Calculated properties

CuSi23O48 in C2 was studied in r2SCAN0 (remark: the magnetic order is undecided), where its net magnetic moment μ equals 0.04 μ_B/atom.
Within DFT (r2SCAN), MgZn4S5 in I-4 is found to have a mass density of 3.67 g/cm³, a decomposition energy ΔEd (compound minus competing phases) of 13 meV atom⁻¹ and an E_coh per atom of 3.34 eV/atom.
La2B4O9 in P-1 was studied in an optimally tuned hybrid with spin-orbit coupling, where its calculated band gap Eg equals 8.12 eV.
Within r2SCAN+rVV10, Bi2O2(SO3) in Aem2 is found to have a mean atomic volume of 15.3 Å^3/atom.
Within r2SCAN+rVV10, the BaAl2Te4 (310) surface in P4/nbm is found to have a surface energy σ of 0.41 J/m^2.
spinel CdCr2O4 in Fd-3m was studied in r2SCAN+U, where its mass density equals 5.81 g/cm³ and its decomposition energy ΔEd (compound minus competing phases) equals -42 meV atom⁻¹. In the lab, CdCr2O4 (Fd-3m) shows a density of 5790 kg/m³.
Within DFT (r2SCAN), the Ga4TiO8 (010) surface in C2/m (against: SiC) is found to have an ionisation potential from a semi-local functional of 7.22 eV and an electron affinity Eea calculated with a semilocal XC functional of 4.22 eV.
Gd2OSeF2 in P63/m was studied in DFT (r2SCAN), where its mass density equals 7.44 g/cm³, its decomposition energy ΔEd (compound minus competing phases) equals -15 meV atom⁻¹ and its E_coh per atom equals 6.19 eV/atom.
Within DFT (r2SCAN), the YNi6Ge4 (02-21) surface in R-3m is found to have a surface energy σ of 1.19 J/m^2.
Mn5Ga in Cmmm was studied in DFT (r2SCAN), where its mean atomic volume equals 14.7 Å^3/atom.
K2Bi8Se13 in C2/m was studied in hybrid DFT (HSE06), where its calculated minimum direct band gap equals 1.47 eV and its calculated energy gap including spin-orbit interaction equals 0.69 eV. In the lab, K2Bi8Se13 (β, P21/m) shows a band gap of 0.59 eV (298 K) and an optical gap of 0.59 eV (infrared absorption).
Within r2SCAN+U, the BiFe7(PO4)8 (102) surface in P1 (remark: perhaps lowered by a distortion) is found to have a surface energy σ of 0.55 J/m^2.
stannite Cu2CdSiTe4 in I-42m was studied in hybrid DFT (HSE06), where its calculated minimum direct band gap equals 1.28 eV and its calculated energy gap including spin-orbit interaction equals 1.06 eV.
Within r2SCAN+rVV10, orthorhombic perovskite bismuth indate in Pna21 is found to have a mean atomic volume of 13.9 Å^3/atom. In the lab, it shows a volume of 13.99 Å³/atom (diffraction).
Within r2SCAN+rVV10, ZnAl10O16 in R3m is found to have an E_f of -3.23 eV/atom.
The (100) surface of LiMgAg3 in P21/m was studied in DFT (r2SCAN), where its surface energy σ equals 0.93 J/m^2.
Cu7Au6 in R-3m was studied in DFT (r2SCAN), where its mean atomic volume equals 14.3 Å^3/atom.
A neutral sulfur vacancy defect (Vac(S)) in hafnium trisulfide (HfS3) in P21/m was studied in HSE06+D3, where its vacancy-induced change in total magnetic moment equals 0.00 Bohr magnetons.
A neutral tungsten vacancy defect (Vac(W)) in wolframite-type magnesium tungstate in P2/c was studied in DFT (r2SCAN), where its vacancy-induced change in total magnetic moment equals 0.00 Bohr magnetons.
Within r2SCAN+D4, Bi8Te3 in R-3m is found to have an elongation of the equilibrium morphology of 1, a flatness of the minimum-surface-energy crystal shape of 2.23, a dominant facet family's share of the equilibrium crystal shape (ECS) area of 49 %, an average surface energy of the equilibrium crystal shape of 0.32 J/m^2, an E_f of a 5 nm nanoparticle of -0.016 eV/atom and a Wulff shape sphericity Ψ of 0.80.
The (102) surface of TiNi2Cu in Pmmn (no spin) was studied in DFT (r2SCAN), where its surface energy σ equals 2.35 J/m^2.
Within DFT (r2SCAN), the chalcopyrite MgSnSb2 (110) surface is found to have a surface energy σ of 0.51 J/m^2.
boron nitride (BN) in Fmm2 was studied in r2SCAN+rVV10, where its net magnetic moment μ equals 0.00 μ_B/atom.
marcasite-type iron diphosphide in Pnnm was studied in DFT (r2SCAN), where its incompressibility equals 188 GPa.